First-principles data

## SrY<sub>5</sub>P<sub>2</sub>S<sub>4</sub> in P-3m1
r²SCAN results
optical transmission window width above the lowest-energy plasmon: 0.46 eV
hyperbolic window width ΔE: 0.00 eV
CIELAB chroma: 31
CIE 1976 lightness (L*): 35
a* (redness/greenness): 18
colour coordinate b*: -25

## TlNbI3BrCl2 in P1, (210) surface
r2SCAN+rVV10 results
specific surface energy: 0.2 J m⁻²

## Y<sub>2</sub>Zn<sub>17</sub>(10-11) surface in R-3m
r²SCAN results
specific surface energy: 1.3 J m⁻²

## Cu<sub>2</sub>H in P-3m1
r²SCAN results
reflectance difference between polarizations at 633 nm: 39 points

## CdSb<sub>2</sub> in P4<sub>1</sub>2<sub>1</sub>2
r2SCANh results
volume: 36 A^3/atom

## MnOs in Pm-3m
r²SCAN results
volume: 13 A^3/atom

## KCaBrCl<sub>4</sub> in Pnma
HSEsol results
ΔE<sub>f</sub>: -1.7 eV atom⁻¹

## HfTi<sub>3</sub>N<sub>5</sub> in C2/m
r²SCAN results
compression modulus: 260 GPa

## Fe3N in I41/amd
r²SCAN results
remark: the magnetic order is undecided
largest atomic magnetic moment: 2.75 μB
magnetization: 0.00 T
abs((N_↑ − N_↓)/(N_↑ + N_↓)) at E<sub>F</sub>: 0.00 %
expt.: Fe3N (P6322): ordered moment 2 μB (powder, for Fe, SQUID magnetometry); Fe3N (ε, P6322): saturation magnetisation 1.407 T (298 K)

## B<sub>3</sub>O<sub>2</sub>F<sub>5</sub> in Cc
r²SCAN results
remark: without LO-TO splitting
highest optical phonon frequency at Γ: 1463 cm^-1

## β-platinum(IV) oxide, temperature: 600, bands: hse06, doping: 21
r2SCAN's bands fitted to HSE06's (with spin-orbit coupling) results
band gap (+) or band overlap (−) of the band structure used, in HSE06 with SOC: 2.04 eV

## Mg<sub>11</sub>HgAs<sub>8</sub> in Cc
HSE06 results
calculated smallest direct gap: 1.64 eV

## BiSbSe3S in Cm, temperature: 600, bands: hse06, doping: 19
Boltzmann transport at a constant relaxation time (r2SCAN's bands fitted to HSE06's, with spin-orbit coupling) results
thermoelectric power from the band structure alone for 10¹⁹ electrons/cm³ at 600 K: -420 μV K⁻¹
conductivity mass of electrons (n = 10¹⁹ cm⁻³, T = 600 K): 0.58 m0
electron Fermi-surface complexity factor (carrier density 10¹⁹ cm⁻³, T = 600 K): 3.3
doping-optimized n-type power factor at 600 K for a 10 fs scattering time: 28.3 μW/(cm K²)
maximum n-type power factor along the best axis at 600 K (τ = 10 fs): 46.3 μW/(cm K²)
n-type power factor anisotropy at 600 K (best-axis peak over worst-axis value at the same doping): 3.9

## mercurous tungstate (Hg<sub>2</sub>WO<sub>4</sub>) in P2<sub>1</sub>/c
HSE06 results
net spin moment: 0.0 μ_B/atom

## β-lithium aluminide in Fd-3m
r²SCAN results
mass density: 1.77 g/cm3
signed distance to the hull of all other phases (positive above): -16 meV per atom
cohesion energy: 2.78 eV atom⁻¹
D(E<sub>F</sub>): 0.16 per eV per atom
expt.: density 1.725 g/cm³ (δ, cubic)

## HBO2 in P1, (01-1) surface
r²SCAN results
specific surface energy: 0.4 J m⁻²

## Ta2WRe in P4/nmm
r²SCAN results
majority-minus-minority spin polarisation of the current: 0.00 %
ħω_p (minimum over directions): 4.86 eV
ω<sub>p</sub> (maximum over directions): 5.90 eV
ρλ product: 14.0 10⁻¹⁶ Ω m²
resistivity times electron mean free path along the axis where the product is smallest: 12.4 10⁻¹⁶ Ω m²
ρλ along the worst axis: 18.5 10⁻¹⁶ Ω m²

## PbGe<sub>5</sub>O<sub>12</sub>(100) surface in P2
r²SCAN results
specific surface energy: 1.6 J m⁻²

## germanium ditelluride (GeTe<sub>2</sub>) in I-42d
r2SCAN+rVV10 results
phononic thermal conductivity κ<sub>ph</sub> parallel to the crystallographic a axis at room temperature from the BTE at the r2SCAN level: 1.04 W m⁻¹ K⁻¹
r2SCAN lattice thermal conductivity κ<sub>L</sub> in the b direction at room temperature from the phonon Boltzmann equation: 1.04 W m⁻¹ K⁻¹
κ<sub>L</sub> along c at room temperature (r2SCAN-BTE): 1.77 W m⁻¹ K⁻¹
phonon MFP at 50% of cumulative κ<sub>L</sub> at room temperature from the Boltzmann transport equation with r2SCAN: 15.3 nm
r2SCAN-BTE orientationally averaged lattice thermal conductivity at room temperature in the isotopically pure limit: 1.31 W m⁻¹ K⁻¹
four-phonon scattering fraction for heat-carrying modes at room temperature from the Boltzmann transport equation with r2SCAN: 13.4 %

## Zn2AlTaN4 in I-4, temperature: 300
Boltzmann equation in the hybrid HSE06 results
orientationally averaged κ<sub>ph</sub> at room temperature from the BTE with HSE06 force constants: 44.41 W m⁻¹ K⁻¹
lattice contribution to the thermal conductivity at room temperature, minimized over direction (Boltzmann equation, HSE06 hybrid functional): 44.04 W m⁻¹ K⁻¹
max/min LTC anisotropy at room temperature (DFT-HSE06 + BTE): 1.02
average phonon broadening relative to mode frequency at room temperature from the BTE with the HSE06 hybrid functional: 0.94 %
κ<sub>C</sub>/(κ<sub>P</sub> + κ<sub>C</sub>) at room temperature (phonon BTE, HSE06): 0.25 %

## Fr<sub>2</sub>Cs<sub>2</sub>Se in R-3m
linear response in r2SCAN results
electron-phonon mass enhancement parameter λ at the r2SCAN level: 0.28

## Cs<sub>2</sub>InSe<sub>2</sub>I(116) surface in I-4m2
r2SCAN+rVV10 results
specific surface energy: 0.3 J m⁻²

## ZrMoGeC in P-6m2
PBEsol results
calculated energy gap: 0.0 eV

## Cs<sub>4</sub>Rb<sub>2</sub>O in I4/mmm
r²SCAN results
compression modulus: 3 GPa

## LaY(BO<sub>3</sub>)<sub>2</sub>(011) surface in P2<sub>1</sub>/c
r²SCAN results
specific surface energy: 0.8 J m⁻²

## Zn<sub>5</sub>Ni<sub>2</sub>O<sub>9</sub>(310) surface in I4<sub>1</sub>/acd, NSP calculation
r2SCAN+U results
remark: may be polar
specific surface energy: 1.3 J m⁻²

## SnGeSe<sub>3</sub> in R3
HSE06+D3 results
calculated energy gap: 0.3 eV

## BaCaPH(10-17) surface in R3m
r2SCAN+rVV10 results
specific surface energy: 0.5 J m⁻²

## Re<sub>5</sub>RuB<sub>12</sub> in P-62m
r²SCAN results
volume: 9 A^3/atom

## diindium triselenide (In<sub>2</sub>Se<sub>3</sub>) in R-3m
HSE06+D3 results
ΔE<sub>f</sub>: -0.6 eV atom⁻¹
expt.: In2Se3 (phase not stated): formation enthalpy -345.6 kJ/mol, or -0.7164 eV/atom (298 K)

## YAuO<sub>2</sub> in P2/c, wavelength: 193
HSE06 results
index of refraction at λ = 193 nm (HSE06): 2.26
double refraction at 193 nm calculated from HSE06 hybrid-functional bands: 0.491

## SnTa<sub>2</sub>MoSe<sub>3</sub>S<sub>3</sub> in P6<sub>3</sub>
HSEsol results
low-frequency dielectric constant: 21